DFT results

1. EuCu2Sn2 intermetallic (C2/m), with the lattice vectors of CaCu2Sn2: PBEsol (remark: without LO-TO splitting) highest phonon wavenumber at q = 0 (without LO–TO splitting) 219 cm-1
2. LiAgB2Se4 (I-4): PBEsol lowest zone-center optical phonon frequency (negative if imaginary) 54.18 cm-1, average high-frequency dielectric constant 7.830, n_∞ (orientational average) 2.798, refractive index difference n_e − n_o -0.069
3. MgAu4Sn intermetallic (F-43m): LDA average volume per atom 19.0 Å^3/atom
4. YScN2 (yttrium scandium nitride) (Pmmn), (001)-plane biaxial strain: +0.75%: PBEsol lowest zone-center optical phonon frequency (negative if imaginary) 91.30 cm-1
5. 1T-ZrTe2, uniaxial strain ε = +3% along [11-20]: LDA (VWN) calculated band gap 0.00 eV
6. Ag2ZnPbS4 (silver zinc lead sulfide) (I-4), (001)-plane biaxial strain: -1.5%: PET-OMat-S (machine-learned potential) lowest zone-center optical phonon frequency (negative if imaginary) 29.98 cm-1
7. GeSi2 (I-4m2): r²SCAN (remark: without LO-TO splitting) highest phonon wavenumber at q = 0 (without LO–TO splitting) 487 cm-1
8. Ti3S3Se2Te (P3m1): r2SCAN+rVV10 average volume per atom 21.5 Å^3/atom
9. GeS2O8 (C2/m): r2SCAN+D3(BJ) average volume per atom 12.5 Å^3/atom
10. ZnSiN2 (P3m1): PBEsol (remark: doubtful) average high-frequency dielectric constant 5.908, n_∞ (orientational average) 2.431 [experiment: ZnSiN2 (Pna21): refractive index = 2.18 (film, at 676.4 nm, in the basal plane, TM guided mode, assumed to be n_y)]
11. NaIn2ClBr2 (I4/mmm): PET-MAD-S 1.6 (machine-learned potential) average volume per atom 33.0 Å^3/atom
12. MgZn3S4 (R3m), on the lattice of MgZn3Se4: r²SCAN lowest zone-center optical phonon frequency (negative if imaginary) 55.22 cm-1
13. rhombohedral MoS2, (0001)-plane biaxial strain: -1.6%: r2SCAN+D3(BJ) average volume per atom 17.4 Å^3/atom [experiment: unstrained MoS2 (R3m): volume = 17.68 Å³/atom (diffraction)]
14. SrMgCu2Si2 (strontium magnesium copper silicide) (P-3m1): r²SCAN average volume per atom 18.2 Å^3/atom
15. BeCd3ZnTe5 (beryllium cadmium zinc telluride) (R3m): PET-OMat-S (machine-learned potential) (remark: without LO-TO splitting) highest phonon wavenumber at q = 0 (without LO–TO splitting) 456 cm-1
16. Mg2HfO4 (magnesium hafnium oxide) (C2/m), (100)-plane biaxial strain: -0.75%: r²SCAN largest Mg–ligand distance in the first coordination shell 2.023 Å, ε_zz (z normal to the (100) plane) 0.705 %
17. Cs3F2Br (P-3m1): SOGGA11 average high-frequency dielectric constant 2.312, n_∞ (orientational average) 1.520, refractive index difference n_e − n_o 0.021
18. Zr3Ru2NbN6 (zirconium ruthenium niobium nitride) (P3m1): HSEsol calculated band gap 0.00 eV
19. Zr2NbIr intermetallic (Ama2), with the lattice vectors of Ta2NbIr: r²SCAN average DOS within approximately ±0.2 eV of the Fermi level 0.810 states/eV per atom
20. LiTcCl6 (lithium technetium chloride) (C2/m): BEEF-vdW average volume per atom 25.6 Å^3/atom
21. Rh3CuAl4 intermetallic (P4/mmm): WC average DOS within approximately ±0.2 eV of the Fermi level 0.228 states/eV per atom
22. Ag2SI4 (I4/m): WC (remark: doubtful) harmonic mean of the directional hole effective masses 1.039 mₑ
23. LaAg5 intermetallic (F-43m): MACE-MPA-0 (machine-learned potential) average volume per atom 21.1 Å^3/atom
24. α-Hf, +1% biaxial strain in (10-10), no Poisson relaxation: PBEsol room-temperature resistivity 31.1 μΩ·cm [experiment: unstrained Hf (hcp, P63/mmc): resistivity = 29.6 μΩ cm]